First-principles data

Within DFT (r2SCAN), Bi4Sn4AuPd (space group C2) (superlattice period 1 + 1) is found to have a mean atomic volume of 27.1 Å3/atom.
Within DFT (r2SCAN), a nanosheet of manganese disulfide (parallel bilayer, S-on-S stacking) is found to have a valence band maximum below the vacuum level of 5.76 eV.
Within PBE+D3(BJ), a sheet of SnS2 (two layers, parallel, S over a deeper S) is found to have a computed band gap of 1.47 eV.
Within PET-OMat-S (machine-learned potential), Lu2PBi (space group R-3m) is found to have a mean atomic volume of 25.2 Å3/atom.
PdTiHfZrSi4 (space group Pm) (superlattice period 1 + 1) was studied in DFT (PBEsol), where its mean atomic volume equals 15.7 Å3/atom.
Within SCAN, a nanosheet of gallium(II) sulfide (parallel bilayer, S-on-S stacking) is found to have a valence band maximum below the vacuum level of 6.30 eV.
Within PBE+D3(BJ), MoWSeSTe2 (space group P3m1) (superlattice period 1 + 1) is found to have a crystallographic density Dx of 8.472 g cm⁻³, an average nearest-neighbor distance of 2.560 Å, a lattice parameter a of 3.353 Å, a cell length c of 13.01 Å, an average bond length from S to its 3 closest atoms of 2.427 Å and an average bond length from Se to its 3 closest atoms of 2.538 Å.
NiCoSi4 (space group P4/mmm) was studied in rSCAN, where its near-Fermi-level density of states (DOS, window half-width ≈ 0.4 eV) equals 0.173 states/eV per atom.
Within SevenNet-l3i5 (machine-learned potential), rock-salt ScN (space group Fm-3m) is found to have a GH of 139.9 GPa, an aggregate Young's modulus Y (VRH) of 339.9 GPa, a C11 of 373.7 GPa, a C12 of 110.8 GPa, a C44 of 145.9 GPa and a Voigt-Reuss-Hill Poisson ratio ν_VRH of 0.214.
ordered Al0.5Ga0.5Sb (space group P3m1) was studied in DFT (PBE), where its enthalpy of formation equals -0.15 eV atom⁻¹.
Hf2GeSiO8 (space group Cmmm) was studied in MACE-MPA-0 (machine-learned potential), where its mean atomic volume equals 10.7 Å3/atom.
trigonal magnesium arsenide was studied in HSE06@PBE, where its computed band gap equals 1.54 eV. In experiments on Mg3As2 (cubic, Ia-3), the band gap is 2.6 eV.
Cd4S2TeSe (space group P-4m2) (superlattice period 3 + 3) was studied in PET-MAD-S 1.6 (machine-learned potential), where its mean atomic volume equals 28.5 Å3/atom.
Within PBE+D3(BJ), Pt4S3Se4Te (space group P3m1) is found to have a near-Fermi-level density of states (DOS, window half-width ≈ 0.4 eV) of 0.557 states/eV per atom.
Cd2EuSbAs (space group P-3m1) (superlattice period 2 + 2) was studied in MACE-MPA-0 (machine-learned potential), where its enthalpy of formation equals -0.56 eV atom⁻¹.
Within MACE-MPA-0+D3(BJ) (machine-learned potential), a nanosheet of Sb2SeTe2 (bilayer, parallel stacking, Te over Se) is found to have an adhesion energy between the two layers of 0.268 J/m^2.
Fe4Sb2TeSe (space group P-6m2) (superlattice period 1 + 1) was studied in DFT (PBEsol), where its crystallographic density Dx equals 8.576 g cm⁻³, its average nearest-neighbor distance equals 2.494 Å, its lattice parameter a equals 3.910 Å, its cell length c equals 9.850 Å, its average bond length from Te to its 6 closest atoms equals 2.576 Å and its average bond length from Se to its 6 closest atoms equals 2.546 Å.
Within r2SCAN+rVV10, WMoSSe3 (space group P3m1) (superlattice period 2 + 2) is found to have a computed band gap of 0.79 eV.
Within PBE+D3(BJ), SnTiS2Te2 (space group P3m1) is found to have a crystallographic density Dx of 5.551 g cm⁻³, an average nearest-neighbor distance of 2.627 Å, a lattice parameter a of 3.677 Å, a cell length c of 12.41 Å and an average bond length from Te to its 3 closest atoms of 2.863 Å.
Within LDA+U, a sheet of CoCl2 (two layers, parallel, Cl over a deeper Cl) is found to have a max. atomic spin moment ms of 2.641 Bohr magnetons.
Co3Ta (space group I4/mmm) was studied in MACE-MPA-0 (machine-learned potential), where its mean atomic volume equals 12.3 Å3/atom. Measurements on Co3Ta (Pm-3m) find a volume of 12.36 Å³/atom (diffraction).
MnFeCoNi2 (space group Pc) (2 + 2 superlattice) was studied in DFT (PBE), where its near-Fermi-level density of states (DOS, window half-width ≈ 0.4 eV) equals 1.260 states/eV per atom, its spin polarization near the Fermi level equals -29.62 % and its max. atomic spin moment ms equals 3.122 Bohr magnetons.
MoTaS4 (space group P-6m2) was studied in DFT-LDA (remark: doubtful), where its near-Fermi-level density of states (DOS, window half-width ≈ 0.4 eV) equals 0.332 states/eV per atom.
Bi2Au2PNCl2 (space group R3m) (superlattice period 2 + 2) was studied in rVV10, where its crystallographic density Dx equals 7.654 g cm⁻³, its average nearest-neighbor distance equals 2.505 Å, its lattice parameter a equals 4.058 Å, its cell length c equals 84.68 Å, its average bond length from P to its 4 closest atoms equals 2.544 Å and its average bond length from N to its 4 closest atoms equals 2.299 Å.